| Compound | Symmetry | experimental value | Method | Remark | E_form [eV per atom] |
|---|---|---|---|---|---|
| Tl4C2SeS5 | C2 | - | LAK | doubtful: it includes the strain energy of another functional's geometry | -0.23 |
| Cu2GeSe3 | Cmc2_1 | Cu2GeSe3 (Cc): formation enthalpy = -170 kJ/mol (at 298 K, by electromotive force measurements) | HSE | - | -0.35 |